rev-vdW-DF2 run on CsYZnSe3 (Cmcm, orthorhombic) finished: average volume per atom = 29.7 Å^3/atom; vs experiment: volume 29.82 Å³/atom (153 K, diffraction)
OFR2 run on TlCr5Se8 (C2/m, monoclinic) finished: average volume per atom = 20.3 Å^3/atom; vs experiment: volume 20.76 Å³/atom (diffraction)
BEEF-vdW run on CaC2 (calcium carbide) (I4/mmm, tetragonal) finished: average volume per atom = 16.4 Å^3/atom; vs experiment: CaC2 (P-1): volume 16.32 Å³/atom (diffraction)
PBE+D3 run on chalcopyrite silver indium telluride finished: average volume per atom = 33.5 Å^3/atom; vs experiment: volume 33.02 Å³/atom (diffraction)
r2SCAN+rVV10 run on YNiSi3 (Cmmm, orthorhombic) finished: average volume per atom = 16.1 Å^3/atom; vs experiment: YNiSi3 (Amm2): volume 16.59 Å³/atom (diffraction)
HSE06+D3 run on xenotime holmium phosphate finished: average volume per atom = 11.6 Å^3/atom; vs experiment: volume 11.86 Å³/atom (diffraction)
HSEsol run on Heusler Pd2TiIn finished: average volume per atom = 15.9 Å^3/atom
LAK run on B2 nickel monoaluminide (Pm-3m, cubic) finished: average volume per atom = 12.1 Å^3/atom; vs experiment: volume 11.96 Å³/atom (diffraction)
r2SCAN+D3 run on Pb2NbO2(SeO3)2Cl (P2_1, monoclinic) finished: average volume per atom = 16.4 Å^3/atom; vs experiment: volume 16.40 Å³/atom (293 K, diffraction)
revTPSS run on FeBr2 (iron(II) bromide) (P-3m1, trigonal) finished: average volume per atom = 32.7 Å^3/atom; vs experiment: volume 25.63 Å³/atom (293 K, diffraction)
r2SCAN run on sulvanite Cu3VS4 (P-43m, cubic) finished: average volume per atom = 19.4 Å^3/atom; vs experiment: volume 19.59 Å³/atom (diffraction)
revPBE run on orthorhombic zinc monoantimonide (Pbca, orthorhombic) finished: average volume per atom = 25.9 Å^3/atom; vs experiment: volume 24.41 Å³/atom (diffraction)